{"compound": "BaPbTiSnO6", "space_group": "No. 216", "system": "+2.4% [001] uniaxial strain", "method": "HSEsol", "computed band gap [eV]": 4.1}
{"compound": "Na6AsPSe8", "space_group": "No. 81", "system": "-0.75% biaxial strain parallel to (001)", "method": "PBEsol", "computed band gap [eV]": 0.6}
{"compound": "Sb2Te3", "space_group": "No. 15", "method": "HSE06", "computed band gap [eV]": 0.0, "observed": "Sb2Te3 (tetradymite, R-3m): band gap = 0.3 eV (298 K)"}
{"compound": "Ni5AuZn6", "space_group": "No. 47", "system": "+3% (100) biaxial strain, out-of-plane dimension fixed", "method": "PBEsol", "computed band gap [eV]": 0.0}
{"compound": "PtO2", "system": "2D slab, both in-plane lattice constants changed by -1.6%", "method": "PBEsol", "computed band gap [eV]": 1.8}
{"compound": "LiBe2SiGe", "space_group": "No. 129", "system": "-0.5% biaxial strain parallel to (001)", "method": "LDA", "computed band gap [eV]": 0.0}
{"compound": "Ti2CSi", "space_group": "No. 166", "system": "+1.5% biaxial strain parallel to (10-10)", "method": "PBE", "computed band gap [eV]": 0.0}
{"compound": "Ba3Bi2O6", "space_group": "I4/mmm", "method": "HSEsol", "computed band gap [eV]": 0.9}
{"compound": "Cs2SnBr6", "space_group": "No. 225", "system": "same cell size and shape as Cs2SnI6", "method": "r2SCAN0", "computed band gap [eV]": 3.8}
{"compound": "spinel Si3N4", "method": "HSE06@PBE", "computed band gap [eV]": 4.7, "observed": "band gap = 4.85 eV (powder, soft X-ray emission and absorption)"}
{"compound": "Mo4S5Se3", "space_group": "Pm", "system": "Pm order with 25% unlike pairs", "method": "GW (G0W0@PBEsol)", "computed band gap [eV]": 1.0}
{"compound": "SnMoO4F2", "space_group": "No. 47", "system": "under 6 GPa pressure", "method": "WC", "computed band gap [eV]": 0.0}
{"compound": "TaW2Mo2C5", "space_group": "P3m1", "method": "WC", "computed band gap [eV]": 0.0}
{"compound": "LuAl3O6", "space_group": "No. 146", "method": "mBJ", "computed band gap [eV]": 6.6}
{"compound": "cubic perovskite SrZrO3", "method": "PBEsol", "computed band gap [eV]": 3.2}
{"compound": "PtRu3", "space_group": "R-3m", "system": "-3% uniaxial strain along [1-100]", "method": "PBEsol", "computed band gap [eV]": 0.0}